Simulation summary

Compound	Space group	Method	Volume [A^3/atom]	lab value
V₆Mo₅Mn	Immm, orthorhombic	r2SCAN meta-GGA	14	-
K₅TlMo₄O₁₆	P2/m, monoclinic	r2SCAN meta-GGA	16	-
LaCuZnGa2	I-4m2	r2SCAN meta-GGA	19	-
ScTiCu₄In₂	P4/mmm, tetragonal	r2SCAN meta-GGA	15	-
SmFeSb3	Pbcm	r2SCAN meta-GGA	24	volume = 23.31 Å³/atom (298 K, diffraction)
Sr₂Ir₂In	C2/c, monoclinic	r2SCAN meta-GGA	25	-
CsGaThS₄	P2₁/m, monoclinic	r²SCAN+rVV10	28	-
Zr₄CuC₂N	R3̄m, rhombohedral	r2SCAN meta-GGA	14	-